First-principles data

Crystal  Symmetry  Case  measured  Theory  Remark  Result
ordered Mg0.75Zn0.25O  Pm-3m, no. 221  -  -  PBEsol+D3(BJ)  -  shear modulus (Hill average) 119.4 GPa; Young's modulus (Hill average) 292.4 GPa; elastic constant C11 315.8 GPa; elastic constant C12 107.4 GPa; elastic constant C44 130.8 GPa
SnSi3O8  C2/m  +0.5% biaxial strain in the (100) plane  -  r²SCAN  -  hole mass (harmonic mean over directions) 1.333 m_e; energy relative to the unstrained cell 0.645 meV/atom; mean in-plane stress, positive in tension 2.701 GPa
ilmenite FeO3Ti  R-3, no. 148  -2.4% biaxial strain in the (0001) plane  unstrained FeO3Ti (R-3): volume 10.53 Å³/atom (diffraction)  LDA  -  volume 9.6 Å³ per atom
Mn3NiN (manganese nickel nitride)  Pm-3m, no. 221  +1.5% uniaxial strain along [001], other dimensions held  -  PBEsol  -  magnetic moment 1.48 μB per atom
zinc-blende tin carbide  F-43m, no. 216  -  -  HSE03  -  calculated smallest direct gap 1.462 eV
ordered Cd0.5Zn0.5S  P3m1, no. 156  +1% biaxial strain in the (10-10) plane  -  PBEsol  -  hole mass (harmonic mean over directions) 0.425 m_e; energy relative to the unstrained cell 1.285 meV/atom; mean in-plane stress, positive in tension 1.075 GPa
WO3  Cmcm  +1.2% uniaxial strain along [001]  unstrained WO3 (P21/c): smallest direct gap 3.5 eV (direct optical gap, photoelectrochemical)  PBE0@PBE  -  calculated smallest direct gap 3.553 eV
AlAs4Ga2In  Cm, no. 8  -  -  LDA  -  volume 23.4 Å³ per atom
EuIr2Ge2  I4/mmm  -  -  PBE  -  largest spin moment on one atom 6.487 μB
SnPb3Ge4  P-43m  -  -  MACE-MPA-0 (machine-learned potential)  -  formation energy 0.20 eV per atom
ordered In0.5Al0.5N  P3m1, no. 156  at 20 GPa  -  PBEsol  -  change in volume -9.589 %
BiCl2P2Ta  P-6m2, no. 187  -  -  LDA  -  volume 19.6 Å³ per atom
LuNbO4 (lutetium niobate)  Cmmm, no. 65  -  -  SevenNet-0 (machine-learned potential)  -  formation energy -3.06 eV per atom
ordered Si0.5Sn0.5  I-4m2, no. 119  at 1.5 GPa  -  PBEsol  -  change in volume -1.878 %
In4P2AsSb  Pmm2  +2.25% uniaxial strain along [010], other dimensions held  -  PBE+D4  -  energy relative to the unstrained cell 3.908 meV/atom; uniaxial stress, positive in tension 1.959 GPa
In2O4SnZn  P-3m1, no. 164  -  -  PBE  doubtful  density of states within about 0.2 eV of the Fermi level 0.330 states/eV per atom
K2NiF4-type MnO4Sr2  -  -  -  PBEsol  -  formation energy -2.58 eV per atom
Fe2LiTl  P63/mmc, no. 194  -  -  PBEsol  -  magnetic moment 1.17 μB per atom
InN  F-43m  -  -  GFN1-xTB (tight binding)  -  shear modulus (Hill average) 30.81 GPa; Young's modulus (Hill average) 81.60 GPa; elastic constant C11 110.4 GPa; elastic constant C12 61.00 GPa; elastic constant C44 35.70 GPa
Ag2CdSn  Fm-3m, no. 225  at 12 GPa  -  PBEsol  doubtful  mean Fermi velocity 10.27 10⁵ m/s
MnMoN2  P63/mmc, no. 194  -  -  LDA  -  density of states within about 0.2 eV of the Fermi level 0.474 states/eV per atom; largest spin moment on one atom 1.812 μB
antiperovskite InLu3N  -  -  -  PBE  -  density of states within about 0.2 eV of the Fermi level 0.394 states/eV per atom
AlAs2B5N4  P3m1, no. 156  -  -  GFN1-xTB (tight binding)  -  density of states within about 0.4 eV of the Fermi level 0.368 states/eV per atom
AsBrV  P3m1, no. 156  +2% uniaxial strain along [1-100]  -  optB88-vdW  -  density of states within about 0.2 eV of the Fermi level 0.696 states/eV per atom; mean Fermi velocity 1.754 10⁵ m/s; spin polarisation near the Fermi level 49.17 %; largest spin moment on one atom 0.879 μB
NbTi  Pm-3m  -  -  SCAN  -  volume 17.2 Å³ per atom
LiMnO4Rh  Imma, no. 74  -  -  PBE+U  -  magnetic moment 0.43 μB per atom
CoPd  Pm-3m, no. 221  on the lattice of CoFe  unstrained CoPd (phase not stated): saturation moment per atom 1.16 μB  PBE  -  magnetic moment 1.08 μB per atom
Au (gold)  Fm-3m, no. 225  -  bulk modulus 173.5 GPa (single crystal, from literature single-crystal elastic constants)  PBEsol  -  bulk modulus 177 GPa
cubic zinc sulfide  -  +1% biaxial strain in the (111) plane  unstrained ZnS (F-43m): highest zone-centre phonon 277.5 cm⁻¹ (16 K, Raman scattering)  PET-OMAD-S+D3(BJ) (machine-learned potential)  without LO-TO splitting  highest zone-center phonon 288 cm⁻¹
KSbP2  Fd-3m  -  -  LDA  -  density of states within about 0.2 eV of the Fermi level 0.890 states/eV per atom
CdMgSTe  R3m, no. 160  -  -  HSE06@PBE  -  calculated smallest direct gap 1.439 eV
NbMoC2  P4/mmm  -  -  r²SCAN  -  elastic constant C13 153.0 GPa; elastic constant C33 668.4 GPa; elastic constant C44 167.8 GPa; Poisson's ratio (Hill average) 0.250; longitudinal speed of sound in a polycrystal 8.484 km/s; transverse speed of sound in a polycrystal 4.897 km/s